According to r²SCAN, CdSc₂Ga₄TiO₁₂ [P-1, no. 2] has an electronic part of the relative permittivity (ε_el) of 4.09, a wavenumber of the lowest optical phonon at the Γ point of 61 cm^-1 and a maximum zone-center phonon frequency with LO-TO splitting of 818 cm^-1.

At the HSE06 level, Ba3Sr2Sn4O13 [P4/mmm] shows a calculated band gap of 2.9 eV.

According to r²SCAN, K₂ReO₄ [I4/mmm, no. 139] has a bulk modulus K of 80 GPa.

According to r²SCAN+U+rVV10, copper pyrovanadate [C2, no. 5] (remark: the magnetic order is undecided) has a maximum atomic magnetic moment μ_max of 0.72 μ_B, a saturation magnetic polarisation J_s of 0.00 T and a ferromagnetic stabilization energy relative to the lowest competing magnetic order of 0.0 meV per magnetic atom. Experiment gives Cu2V2O7 (Fdd2) an ordered moment of 0.93 μB (for Cu, neutron diffraction).

According to r²SCAN, TiTa2N4 [R-3m] has a bulk modulus K of 325 GPa.

According to r²SCAN, a neutral vacant oxygen site in Tl₄Ru₄O₁₃ [F-43m, no. 216] has a vacancy-induced Δμ_tot of 0.00 μ_B.

At the r²SCAN level, Rh₂TlAs₂ [Amm2, no. 38] shows a contribution of {001} to the surface area of the equilibrium crystal shape (ECS) of 73 %.

At the r²SCAN level, CuNi₄Co₄Ga₃O₁₆ [P-4m2, no. 115] shows an enthalpy of formation of -1.5 eV per atom.

According to r²SCAN, Ba₅Nb₁₆O₂₅ [I4/mmm, no. 139] has a calculated band gap of 0.0 eV.

At the r²SCAN level, vanadium dioxide [Pbca, no. 61] shows a V/N of 10 Å3/atom. Measurements on VO2 (P21/c) find a volume of 9.84 Å³/atom (diffraction).

At the r²SCAN level, La₄GeS₂ [Cmcm, no. 63] shows a density of 5.67 g/cm3, a ΔE vs. competing phases of 55 meV/atom, a cohesive energy of the solid of 5.32 eV per atom and a density of states at the Fermi energy of 0.65 per eV per atom.

At the r²SCAN level, LiSiB6 [Imma] shows a bulk modulus K of 161 GPa.

According to HSE06, MgIn₂As₂ [P6₃/mmc, no. 194] has a net spin moment of 0.0 μB/atom.

At the r²SCAN+rVV10 level, Cd₆ZnSb₂Te₄ [C2/c, no. 15] shows a density of 6.00 g/cm3, a ΔE vs. competing phases of 25 meV/atom and a cohesive energy of the solid of 2.27 eV per atom.

At the HSE06 level, Li₂MgSiS₄ [Pmn2₁, no. 31] shows a calculated band gap of 4.5 eV.

According to RPBE, C15 lanthanum dialuminide has a RPBE-calculated nitrogen adsorption energy ΔE_N* of -1.16 eV.

According to r²SCAN, Sr₂TiGeO₆(101) surface [P4/mmm, no. 123] has a surface formation energy of 1.3 J m-2.

According to r²SCAN, Au13Ga2 [P31m] has an enthalpy of formation of 0.0 eV per atom.

At the HSE06 level, Li3Ga5N6 [Cm] shows an enthalpy of formation of -0.5 eV per atom.

At the r²SCAN level, Ti2WSi6 [P6222] shows a V/N of 14 Å3/atom.

At the r²SCAN+U+rVV10 level, Ni₂V₄MoO₁₅ [C2/m, no. 12] shows a density of 4.46 g/cm3 and a ΔE vs. competing phases of 30 meV/atom.

At the r²SCAN+rVV10 level, Na₂LiCuMg₂Te₄ [C2/m, no. 12] shows a V/N of 27 Å3/atom.

At the r²SCAN level, MnCo₇(111) surface [Fm-3m, no. 225] shows a surface formation energy of 2.4 J m-2.

At the r²SCAN+U level, Ag₁₁V₁₂O₃₆ [C2, no. 5] shows a density of 4.59 g/cm3, a ΔE vs. competing phases of 20 meV/atom and a density of states at the Fermi energy of 0.23 per eV per atom.

At the r²SCANh level, NaAcMg4Zn12N12 [P312] shows a V/N of 12 Å3/atom.

According to r²SCAN+rVV10, hydrogen at an interstitial site in copper indium telluride [I-42d, no. 122] (remark: in a cell of 8 atoms) has an E_b of one added H atom of -1.33 eV and a V(host + one H atom) − V(host) of -1.6 Å3.

At the r²SCAN+rVV10 level, Cs₂Ge₂SiO₇(100) surface [Pmn2₁, no. 31] shows a surface formation energy of 0.5 J m-2.

According to r²SCAN+rVV10, TlGaTe2 [I4/mcm] has an enthalpy of formation of -0.4 eV per atom.

According to r²SCAN, interstitial N in Dy2ScSi2 [P4/mbm] (remark: 4f moments left out) has an E_b of one added N atom of 3.79 eV, a V(host + one N atom) − V(host) of 1.0 Å3 and a net spin moment change of the simulation cell after inserting one nitrogen atom of -0.47 μ_B.

According to r²SCAN+rVV10, ruthenium carbide [F-43m, no. 216] (face: (0 0 1)) has a γ_(001) for the most stable termination of 3.33 J m-2 and a (001) work function for the energetically most favorable termination of 5.50 eV.

According to r²SCAN, beta-sodium metavanadate has a V/N of 14 Å3/atom. Measurements on it find a volume of 13.85 Å³/atom (diffraction).

According to PBEsol, Ta₃Sn [Pm-3n, no. 223] has a net spin moment of 0.0 μB/atom.